Computed values

Sr2RuGa [R3m], +0.75% biaxial strain in the (0001) plane; M06-SX; calculated electronic band gap 0.00 eV
strontium mononitride [C2/m, monoclinic]; DFT-HSE06; calculated electronic band gap 0.00 eV
Ga2AlBN4 [P-42m], +1.5% biaxial strain in the (001) plane, other dimensions held; DFT-r2SCAN; calculated electronic band gap 3.20 eV
Ir1 Si1 Ta1 [F4̄3m, cubic], (001) plane strained biaxially by -2.25%; AK13; calculated electronic band gap 0.74 eV
Mg2 O3 Zn1 [Cc, monoclinic]; r²SCAN+D4; calculated electronic band gap 3.02 eV
Br8 Pb1 Sn1 Sr2 [C2/m, monoclinic]; MS1; calculated electronic band gap 2.98 eV
Al1 As3 Ga2 In1 Sb1 [Cm, monoclinic], (100) plane strained biaxially by -1%; evGW0@r²SCAN; calculated electronic band gap 1.18 eV
Tl2CdPbBr6 [R3]; GLLB-SC; calculated electronic band gap 3.75 eV
As2 B1 Rb3 [C2/c, monoclinic], sheared by +5.4% between the [001] and [010] axes; DFT-HSE06; calculated electronic band gap 2.02 eV
Ni2 Pd1 Sn4 [R3̄m, rhombohedral], under 8 GPa; HSE12; calculated electronic band gap 0.00 eV
MoGeSi [Imm2], on the lattice of TiGeSi; HISS; calculated electronic band gap 0.00 eV
defect stannite ZnIn2Se4 [I-42m]; r²SCAN+rVV10; calculated electronic band gap 1.34 eV; vs observed: ZnIn2Se4 (I-42m): band gap = 2.0 eV (film, 295 K, optical absorption)
Ga4 N3 P1 [Cm, monoclinic]; HISS; calculated electronic band gap 1.14 eV
Ag2 In1 Ti1 [Fm3̄m, cubic]; SCAN; calculated electronic band gap 0.00 eV
Co2 Ge2 Nb1 Ta1 [P4̄m2, tetragonal]; mBJ; calculated electronic band gap 1.20 eV
Rb4SeS5 [Cm]; DFT-PBEsol; calculated electronic band gap 1.11 eV
Fe2 Nb9 Ru1 [C2/m, monoclinic]; LDA (VWN); calculated electronic band gap 0.00 eV
antiperovskite Sr3PbO [Pm-3m]; PBEsol+D3(BJ); calculated electronic band gap 0.00 eV
Re3 Ti5 [P4/mmm, tetragonal]; DFT-HSE06; calculated electronic band gap 0.00 eV
Al3 Co2 Ni1 [P4/mmm, tetragonal]; HISS; calculated electronic band gap 0.00 eV
Al1 Ga1 In1 Sb3 [Pmm2, orthorhombic]; DFT-HSE06; calculated electronic band gap 0.90 eV
α-Bi2O3 [P21/c]; DFT-r2SCAN; calculated electronic band gap 2.77 eV; vs observed: band gap = 2.8 eV (approximate)
Pb2Zn2S3Se [P3m1]; ωB97X; calculated electronic band gap 5.55 eV
Al2 Cu1 Si1 Sr1 [C2, monoclinic]; DFT-HSE06; calculated electronic band gap 0.00 eV
Al1 Ta1 Ti1 W1 [P4mm, tetragonal]; DFT-HSE06; calculated electronic band gap 0.00 eV
LaYMn2Co2As4 [C222], on the lattice of LaYMn2Co2P4; DFT (LDA); calculated electronic band gap 0.00 eV
Ga2 S2 Se2 Zn1 [C2, monoclinic]; DFT-HSE06; calculated electronic band gap 2.49 eV
Cu1 In1 Zr1 [P6₃mc, hexagonal], at the lattice parameters of ZrAuIn; HSE12s; calculated electronic band gap 0.00 eV
Ag2 Cd1 Ge1 Te4 [I4̄2m, tetragonal]; SCAN+rVV10; calculated electronic band gap 0.00 eV
N1 Nb1 Ti1 [P4/nmm, tetragonal]; DFT-r2SCAN; calculated electronic band gap 0.00 eV
antiperovskite Sc₃CSn; DFT-HSE06; calculated electronic band gap 0.00 eV
Au2 Li1 Zn4 [R3̄m, rhombohedral]; DFT (LDA); calculated electronic band gap 0.00 eV